First-principles data

HfTaC$_2$ (11$\bar{2}$0) surface in R$\bar{3}$m, #166, film thickness 9.5 Å
functional: PBE
work function Φ: 3.72 eV

Ag$_2$Al$_5$ (11$\bar{2}$0) surface in R$\bar{3}$m, #166, film thickness 4.3 Å
functional: r2SCAN
work function Φ: 4.26 eV

Ga$_6$As$_2$Sb$_3$P in Cm, #8
functional: B3LYP+D3(BJ)-ATM
remark: doubtful: it includes the strain energy of another functional's geometry
enthalpy of mixing ΔH$_{mix}$ from the Cmc21 end members Ga$_3$AsSb$_2$ and Ga$_3$AsP$_2$: 30.55 meV atom⁻¹

MnP-type CoP (100) surface, film thickness 10.0 Å
functional: PBEsol
near-Fermi-level density of states (DOS, window half-width ≈ 0.2 eV): 0.552 states/eV per atom

CdZnTeSe in R3m, #160
functional: PBE+D3(BJ)
remark: doubtful: it includes the strain energy of another functional's geometry
enthalpy of mixing ΔH$_{mix}$ from the R3m end members CdZnTe$_2$ and CdZnSe$_2$: 54.55 meV atom⁻¹

NbSeTe in P6$_3$mc, #186, nanosheet, N = 2 layers
functional: PBE+D3(BJ)
energy of cleavage: 0.63 J m-2

SnWS2TeSe in P3m1, neutral Se vacancy, 24-atom cell
functional: r2SCAN
near-Fermi-level density of states (DOS, window half-width ≈ 0.4 eV): 0.248 states/eV per atom

TaIrCo$_2$ in P4/mmm, #123, substitutional Au impurity at the Ir site, sublattice concentration 1/8
functional: PBEsol
near-Fermi-level density of states (DOS, window half-width ≈ 0.4 eV): 0.891 states/eV per atom

skutterudite LaOs$_4$As$_{12}$
functional: rev-vdW-DF2
remark: doubtful
near-Fermi-level density of states (DOS, window half-width ≈ 0.4 eV): 0.294 states/eV per atom

SnSiGe2 in P3m1, In substituting for Sn, 1 in 9
functional: PBE
a-axis length: 4.137 angstrom
lattice parameter c: 6.923 angstrom
average distance from the dopant site to its 4 nearest neighbors: 2.612 angstrom
volume change per atom: -0.285 %

Co$_2$ZrSi$_2$ (100) surface in I4/mmm, #139, film thickness 5.6 Å
functional: PBEsol
work function Φ: 4.56 eV

InAlO$_3$ in C2/m, #12
functional: PBE
calculated minimum direct band gap: 2.470 eV

InTe in P6$_3$/mmc, #194, nanosheet, N = 3 layers
functional: PBE+D3(BJ)
valence band maximum below the vacuum level: 4.89 eV

WN (10$\bar{1}$0) surface in P6$_3$mc, #186, film thickness 7.5 Å
functional: PBEsol
E$_{surf}$: 1.63 J m-2

Sn$_3$Ge$_3$N$_8$ in P$\bar{6}$, #174, neutral H interstitial, 28-atom supercell, referenced to the pure elements
functional: PET-OMat-S (machine-learned potential)
ΔE$_f$: 2.28 eV

Sc$_2$MnSe$_4$ in Fd$\bar{3}$m, #227
functional: r2SCAN
largest single-site spin moment (m$_{max}$): 4.388 μB
experimental value: ordered moment = 3.57 μB (for Mn, 1.25 K, neutron powder diffraction)

GaAs
functional: GFN1-xTB (tight binding)
polycrystalline shear modulus in the Voigt-Reuss-Hill approximation: 26.15 GPa
Hill-averaged Young's modulus: 67.92 GPa
elastic constant C$_{11}$: 82.70 GPa
elastic constant C$_{12}$: 43.02 GPa
elastic constant C$_{44}$: 31.46 GPa
Poisson's ratio (Hill): 0.299
experimental value: shear modulus = 46.6 GPa, Young's modulus = 117 GPa, C11 = 118.1 GPa (zincblende, single crystal, pure), C12 = 53.8 GPa (zincblende, 300 K, recommended value), C44 = 59.5 GPa (298 K), Poisson's ratio = 0.244 (isotropic average of measured elastic constants)

Mg$_4$ZnO$_5$ (010) surface in Immm, #71, film thickness 8.4 Å
functional: MACE-MPA-0 (machine-learned potential)
E$_{surf}$: 0.73 J m-2

AlN (110) surface in F$\bar{4}$3m, #216, film thickness 9.3 Å
functional: PBE+D3(BJ)
calculated bandgap energy: 2.53 eV
experimental value: bulk AlN (zincblende, F-43m): band gap = 5.4 eV (0 K)

MnB$_2$MoO$_6$ in R$\bar{3}$, #148
functional: PBEsol
calculated widest gap in the density of states around E$_F$: 0.398 eV
calculated energy of the lowest unoccupied state relative to the highest occupied state: 0.048 eV

γ-Sn$_3$N$_4$, neutral Sn vacancy (4-fold site), 28-atom host supercell
functional: mBJ
calculated energy of the lowest unoccupied state relative to the highest occupied state: 0.285 eV

spinel CdGa$_2$O$_4$ in Fd$\bar{3}$m, #227, neutral Cd vacancy, 28-atom host supercell
functional: PBEsol
mean radial displacement of the defect's first coordination shell (positive outward): 0.041 angstrom
largest atomic shift in the host crystal: 0.065 angstrom

SnPb$_3$O$_4$ in I4mm, #107, nanosheet, N = 2 layers
functional: r2SCAN+rVV10
remark: doubtful
E$_{vac}$ − E$_{CBM}$: 3.33 eV

W$_3$MoS$_8$ in P$\bar{6}$m2, #187, substitutional Sc impurity at the Mo site, sublattice concentration 1/4
functional: r2SCAN+D3(BJ)
a-axis length: 3.193 angstrom
lattice parameter c: 24.61 angstrom
average distance from the dopant site to its 6 nearest neighbors: 2.477 angstrom
volume change per atom: 0.863 %

MgGeN2 in R3m, (11-20) surface, 6.4 Å film
functional: r2SCAN
E$_{vac}$ − E$_{CBM}$: 3.92 eV

MgZn3O4 in Pm-3m
functional: PBEsol
ε$_s$: 20.3

2H-AlP
functional: PBEsol
a-axis length: 3.864 angstrom
lattice parameter c: 6.334 angstrom

Al$_2$NP (100) surface in P$\bar{4}$m2, #115, film thickness 16.0 Å
functional: rSCAN
remark: doubtful: it includes the strain energy of another functional's geometry
E$_{surf}$: 0.94 J m-2

beta-Si$_3$N$_4$, neutral N vacancy (site 1 of 2), supercell of 28 atoms, under silicon-rich conditions
functional: LDA
remark: doubtful: it includes the strain energy of another functional's geometry
ΔE$_f$: 3.91 eV

ZrTi$_2$N$_3$ in Immm, #71
functional: MACE-MPA-0 (machine-learned potential)
volume: 10.6 A^3/atom

Ga$_2$SeS in R3m, #160, nanosheet, N = 2 layers
functional: PBE+D3(BJ)
remark: doubtful
E$_{vac}$ − E$_{CBM}$: 4.30 eV

MnFe$_2$ in Cmmm, #65
functional: MEAM (force field)
remark: without LO-TO splitting
highest optical phonon frequency at Γ: 269 cm-1